Computed values

| Crystal | Symmetry | System | Functional | Result | expt. |
|---|---|---|---|---|---|
| Au | I4/mmm | - | DFT (LDA) | volume per atom 16.7 Å³/atom | Au (Fm-3m): volume = 16.96 Å³/atom (diffraction) |
| rutile VO2 | P4_2/mnm | (100) slab, 4.5 Å thick | DFT-PBE | DOS near EF (about ±0.2 eV) 0.390 states/eV per atom; DOS spin polarization near EF 99.89 %; maximum local spin moment 1.028 μB | - |